Compound, Symmetry, Case, Functional, Remark, Result, measured
Mn2InGe, I4mm, -, PET-OMat-S (machine-learned potential), -, V/N 15.4 Å^3/atom, -
Fe6Pt4NiPd, I4/mmm, -, PBEsol, -, enthalpy of formation -0.13 eV/atom, -
ordered Sc0.2In0.8N, I-4m2, -, r2SCAN, -, "lowest optical-branch frequency at the BZ center (negative for an imaginary mode) 77.60 cm-1; orientation-averaged phonon thermal conductivity at 300 K 51.49 W m⁻¹ K⁻¹; κL (⊥ c, 300 K) 61.55 W m⁻¹ K⁻¹; isotopically pure lattice thermal conductivity κ_pure at 300 K, averaged over x, y and z 51.83 W m⁻¹ K⁻¹", -
Sc2GaP, Cmcm, -, PBEsol, -, lowest optical-branch frequency at the BZ center (negative for an imaginary mode) 78.66 cm-1, -
TlAgTe, P-6m2, -, PBEsol, without LO-TO splitting, maximum zone-center phonon frequency (no LO-TO splitting) 156 cm-1, -
CdAlSbSe, R3m, -, HSE06, without LO-TO splitting, maximum zone-center phonon frequency (no LO-TO splitting) 343 cm-1, -
KNaLi2Be4SbP3, Cm, -, PET-OMAD-S (machine-learned potential), -, V/N 17.4 Å^3/atom, -
Bi2WO6, Aea2, -1.5% uniaxial strain along [010], r²SCAN+SOC, -, V/N 13.9 Å^3/atom, "unstrained Bi2WO6 (Pca21): volume 13.53 Å³/atom (296 K, diffraction)"
VTe4, C2/c, -, HSE06+D3(BJ), doubtful, calculated VBM–CBM gap 0.25 eV, -
ordered Sn0.5Ge0.5S2, I-4, -, HSE06, -, enthalpy of formation -0.39 eV/atom, -
LaY2Cu, P4/mmm, -, LDA, doubtful: it relaxed to a cell whose proportions differ from the given one's by over 8%, density of states within about 0.2 eV of the Fermi energy 1.332 states/eV per atom; average Fermi velocity 2.811 10⁵ m/s, -
Zn4S2SeTe, Cm, -, TASK, -, hole effective mass (harmonic mean over directions) 0.431 m0, -
LaInGe2, P-3m1, -, HSE06, -, compression modulus 63 GPa, -
InAl3PAs3, P3m1, -, r2SCAN, -, V/N 23.6 Å^3/atom, -
HoCo3B2, P6/mmm, +1.5% uniaxial strain along [11-20], PBEsol, "doubtful: the cells may be in different spin or electronic states, so their differences needn't come from the stated change", density of states within about 0.2 eV of the Fermi energy 0.989 states/eV per atom; spin polarization P close to the Fermi level -51.59 %; total energy per atom referenced to zero strain -10.09 meV atom⁻¹, -
BaPtZn2Ge, I4mm, -, PET-OMat-S (machine-learned potential), -, V/N 22.0 Å^3/atom, -
CaZn2In, P4/mmm, -, PET-OMAD-S (machine-learned potential), without LO-TO splitting, maximum zone-center phonon frequency (no LO-TO splitting) 213 cm-1, -
BaSrSc2Se6, Cm, on the lattice of BaSrSc2Te6, r2SCAN, without LO-TO splitting, maximum zone-center phonon frequency (no LO-TO splitting) 264 cm-1, -
famatinite-type Cu3AsSe4, -, +4.5% shear strain between [110] and [001], PBEsol, -, density of states within about 0.2 eV of the Fermi energy 0.349 states/eV per atom; total energy per atom referenced to zero strain 4.477 meV atom⁻¹; σ_shear 1.476 GPa, -
Mn3Co, P63/mmc, -, LDA, -, density of states within about 0.2 eV of the Fermi energy 1.133 states/eV per atom, -
Hf2Mn2Al3, P6/mmm, -, LDA, not the ground state, density of states within about 0.4 eV of the Fermi energy 0.952 states/eV per atom; spin polarization P close to the Fermi level 8.42 %; largest local spin magnetic moment μ_spin 1.820 μB, -
NaInSiO4, I-4, -, PBEsol, -, elastic stiffness coefficient c33 59.15 GPa; elastic stiffness coefficient c44 27.97 GPa; νH 0.314; polycrystalline longitudinal sound velocity 4.470 km/s; transverse elastic wave velocity in the polycrystal 2.325 km/s; Debye temperature from elastic constants 312.8 K, -
VRhSn, F-43m, on the lattice of TaRhSn, HSE06, -, calculated lowest direct band-gap energy E_dir 1.564 eV, -
WMoGeSi3, Amm2, -, r2SCAN, -, intrinsic resistivity at 300 K 14.3 uOhm cm, -